Simulation summary

compound	symmetry	case	method	remark	result	observed
CuCd₂GaS₄	Cm	hole carriers	HSE06+SOC	-	S at carrier concentration 1e+18 cm⁻³ and T = 600 K 660 μV/K; S at carrier concentration 1e+19 cm⁻³ and T = 600 K 463 μV/K; S at carrier concentration 1e+20 cm⁻³ and T = 600 K 269 μV/K; S at carrier concentration 1e+21 cm⁻³ and T = 600 K 106 μV/K	-
chalcopyrite ZnSiSb₂	-	hole carriers	HSE06+SOC	-	peak τ-scaled power factor σS²/τ at 600 K under the constraint abs(S) ≥ 100 μV K⁻¹ 15 ×10¹⁰ W/(m K² s); peak τ-scaled power factor σS²/τ at 900 K under the constraint abs(S) ≥ 100 μV K⁻¹ 35 ×10¹⁰ W/(m K² s)	-
MgCoFe₄O₈	R3m	-	r²SCAN+U and HSE06	-	frequency of the strongest IR mode 331 1/cm; integrated IR intensity (strongest peak) 3241 km/mol; sum of infrared (IR) band intensities 11512 km/mol; frequency of the highest polar LO mode 683 1/cm	-
Zr2O(PO4)2	Cmce	holes	HSE06+SOC	-	S at carrier concentration 1e+18 cm⁻³ and T = 600 K 771 μV/K; S at carrier concentration 1e+19 cm⁻³ and T = 600 K 573 μV/K; S at carrier concentration 1e+20 cm⁻³ and T = 600 K 375 μV/K; S at carrier concentration 1e+21 cm⁻³ and T = 600 K 186 μV/K	-
melilite-type Ca₂ZnSi₂O₇	-	n-type conduction	HSE06+SOC	-	S at carrier concentration 1e+18 cm⁻³ and T = 300 K -397 μV/K; S at carrier concentration 1e+19 cm⁻³ and T = 300 K -206 μV/K; S at carrier concentration 1e+20 cm⁻³ and T = 300 K -65 μV/K	-
kyanite-type Al₂GeO₅	-	-	DFT-r2SCAN	-	energy above hull (E_hull) 0.0 meV atom⁻¹; atomisation energy per atom 5.92 eV per atom; theoretical density 4.43 g/cc	-
ZnInGaO4	Cmcm	-	DFT-r2SCAN	-	electronic part of the relative permittivity (ε_el) 4.11; ε_ion 9.47; n 2.03; optical anisotropy Δn 0.042; below-bandgap Fresnel reflectance 0.115; clamped-ion polarisability 10.1 Å³ per formula unit	ZnInGaO4 (phase not stated): electronic permittivity 3.6
cubic perovskite BaNbO₃	-	at T = 300 K	DFT-r2SCAN	-	50% thermal conductivity accumulation frequency 83 1/cm; 90% thermal conductivity accumulation frequency 325 1/cm	-
ZnO₂ (zinc peroxide)	Pa3̄	-	DFT-r2SCAN	-	specific heat capacity at 300 K 0.602 J/(g K)	-
W₂MoTe₄Se₂	P3m1	-	r²SCAN+rVV10	-	formation energy from the elements -0.3 eV per atom	-
Y2TeS2	Immm	-	r²SCAN+rVV10	-	atomic volume 30 Å³/atom	-
Li₂CuW₂O₈	P1̄	-	r²SCAN and HSE06	-	frequency of the strongest IR mode 555 1/cm; integrated IR intensity (strongest peak) 3174 km/mol; sum of infrared (IR) band intensities 12069 km/mol; frequency of the highest polar LO mode 956 1/cm	-
Cs2CuF4	Cmce	-	DFT-r2SCAN	-	constant-volume specific heat capacity at 298 K 0.393 J/(g K)	-
BaSrMgAsP	Cmc2₁	hole carriers	HSE06+SOC	-	S at carrier concentration 1e+18 cm⁻³ and T = 600 K 599 μV/K; S at carrier concentration 1e+19 cm⁻³ and T = 600 K 402 μV/K; S at carrier concentration 1e+20 cm⁻³ and T = 600 K 219 μV/K; S at carrier concentration 1e+21 cm⁻³ and T = 600 K 78 μV/K	-
Ba₂ZrSnO₆	Fm3̄m	-	DFT-r2SCAN	-	average LO phonon energy 64 meV	-
SrMgSi₂P₄	I4̄	-	DFT-r2SCAN	-	frequency of the strongest Raman-active phonon 190 1/cm; area percentage of the strongest Raman peak 21; Raman scattering efficiency of the most intense mode 670 ×10⁻⁹ per cm per sr; differential Raman cross section per unit volume summed over all lines 3200 ×10⁻⁹ per cm per sr; average electronic dielectric constant 8.95	-
Cs3Na2SnP3	Cmce	at 300 K	r²SCAN+rVV10	-	phonon thermal conductivity in the a direction inside one 100 nm grain 0.76 W/(m·K); grain-interior phonon thermal conductivity parallel to b at 100 nm grain size 0.85 W/(m·K); intragrain lattice thermal conductivity along c for a grain size of 100 nm 0.51 W/(m·K)	-
LaAuO₃	Pbcm	at T = 300 K	DFT-r2SCAN	-	third-order force as a percentage of the second-order force for classical thermal displacements 15; four-phonon percentage of the total scattering rate of heat-carrying phonons 4; tunnelling contribution as a percentage of thermal conductivity 3	-
WMo₂O₆	P4₂/mnm	at T = 600 K	r²SCAN+U	-	50% thermal conductivity accumulation frequency 71 1/cm; 90% thermal conductivity accumulation frequency 199 1/cm	-
Li₂BaMg₂Ge₂	R3̄m	-	HSE06+SOC	-	relaxation-time-normalized electrical conductivity of the undoped crystal parallel to the a axis at 300 K 4.4 ×10¹⁸ per Ω m s; relaxation-time-normalized electrical conductivity of the undoped crystal parallel to the a axis at 600 K 8.4 ×10¹⁸ per Ω m s; relaxation-time-normalized electrical conductivity of the undoped crystal parallel to the a axis at 900 K 13 ×10¹⁸ per Ω m s; conductivity-to-relaxation-time ratio (undoped, c direction, 300 K) 4.7 ×10¹⁸ per Ω m s; conductivity-to-relaxation-time ratio (undoped, c direction, 600 K) 8.6 ×10¹⁸ per Ω m s; conductivity-to-relaxation-time ratio (undoped, c direction, 900 K) 13 ×10¹⁸ per Ω m s	-
Ti₂GeN	P6₃/mmc	-	DFT-r2SCAN	-	phonon energy at which the cumulative resistivity at 77 K reaches 50% of its total 14 meV	-
SrBiO₃	C2/m	-	r²SCAN+SOC	The undoped crystal's own electrons and holes change the coefficient by 10 μV/K or more up to 10¹⁸ per cm³ at 600 K and up to 10¹⁹ at 900 K, and the second set's often at heavier doping and lower temperature too. Those values, of which some even have their sign reversed, hang on the gap, and on giving electrons and holes the same relaxation time. r2SCAN usually makes a gap too narrow. HSE06 gives these bands a gap of 0.97 eV	intrinsic thermopower at 300 K -343 μV/K; intrinsic thermopower at 600 K -172 μV/K; intrinsic thermopower at 900 K -128 μV/K	-
langasite-type Sr₃Fe₃TaSi₂O₁₄	-	-	r²SCAN+U	-	vibrational Helmholtz energy A_vib at 50 K 71 meV atom⁻¹; vibrational Helmholtz energy A_vib at 100 K 69 meV atom⁻¹; vibrational Helmholtz energy A_vib at 200 K 59 meV atom⁻¹; vibrational Helmholtz energy A_vib at 298 K 41 meV atom⁻¹; vibrational Helmholtz energy A_vib at 600 K -49 meV atom⁻¹; vibrational Helmholtz energy A_vib at 1000 K -222 meV atom⁻¹	-
karrooite (magnesium dititanate)	Cmcm	-	DFT-r2SCAN	-	specific heat capacity at 300 K 0.741 J/(g K)	-
Rb₂Sr₂(CO₃)₃	I2₁3	-	DFT-r2SCAN	signs depend on the cell's orientation	ionic contribution to the Pockels coefficient r41 -0.46 pm/V	-
MgGa₂SiN₄	I4̄2m	at T = 300 K	DFT-r2SCAN	-	lattice thermal conductivity 86 W/(m·K); k_L (no isotope scattering) 92 W/(m·K); lattice thermal conductivity of a polycrystal with 100 nm grains 27 W/(m·K); lattice thermal diffusivity 35 mm²/s; C_V 2.47 MJ/(m³ K); heat-capacity-weighted mean anharmonic linewidth relative to frequency (%) 0.37	-
CsBiO2	C2/c	at 300 K	DFT-r2SCAN	-	κ_L,a 1.3 W/(m·K); LTC along the b-axis 0.58 W/(m·K); c-axis lattice thermal conductivity 2.3 W/(m·K)	-
antifluorite sodium sulphide	-	-	DFT-r2SCAN	-	atomic volume 23 Å³/atom	volume 23.39 Å³/atom (diffraction)
Cs₃RbRu₂O₈	P3̄m1	-	DFT-r2SCAN	has imaginary modes; without LO-TO splitting	highest Γ-point phonon frequency 861 1/cm	-
HfGeTe	P4/nmm	-	r²SCAN+rVV10	-	% change in a per 1% change in cell volume 0.30; percent expansion of the c axis for 1% volume expansion 0.41	-
KErS₂	R3̄m	at T = 600 K	r²SCAN+rVV10	-	third-order force as a percentage of the second-order force for classical thermal displacements 28; four-phonon percentage of the total scattering rate of heat-carrying phonons 13; tunnelling contribution as a percentage of thermal conductivity 4	-
NiFeO(PO4)	Pnma	-	r²SCAN+U and HSE06	-	frequency of the highest polar LO mode 1191 1/cm	-